First-principles data

[DFT (PBEsol)] cubic AlNbO₆Pb₂ in Fm3̄m, +1.2% uniaxial strain along [110]: volume = 12.0 Å³ per atom
[DFT (r2SCAN)] tetragonal HgMg₂Ti in P4/mmm: volume = 19.1 Å³ per atom
[hybrid DFT (HSE06)] orthorhombic BeMg₂SeTe₂ in Imm2: volume = 27.1 Å³ per atom
[MACE-MPA-0 (machine-learned potential)] paramontroseite VO2 in Pnma, -2.4% biaxial strain in the (010) plane (remark: doubtful: it relaxed to a cell whose proportions differ from the given one's by over 8%): volume = 11.1 Å³ per atom [measured: unstrained VO2 (Pnma): volume 11.21 Å³/atom (diffraction)]
[DFT (PBEsol)] Zr2Mo2CN3 in Imm2, -0.5% uniaxial strain along [010]: volume = 11.1 Å³ per atom
[DFT (r2SCAN)] hexagonal AuBaBi in P6₃/mmc: volume = 33.1 Å³ per atom [measured: volume 31.84 Å³/atom (diffraction)]
[HSE12] cubic Laves phase Co₂Zr, +1.5% biaxial strain in the (001) plane: volume = 13.3 Å³ per atom [measured: unstrained Co2Zr (Fd-3m): volume 13.89 Å³/atom (diffraction)]
[SevenNet-0 (machine-learned potential)] tetragonal Cd₂S₂SeSn in I4mm, +1.5% biaxial strain in the (110) plane (remark: doubtful: it relaxed to a cell whose proportions differ from the given one's by over 8%): volume = 24.6 Å³ per atom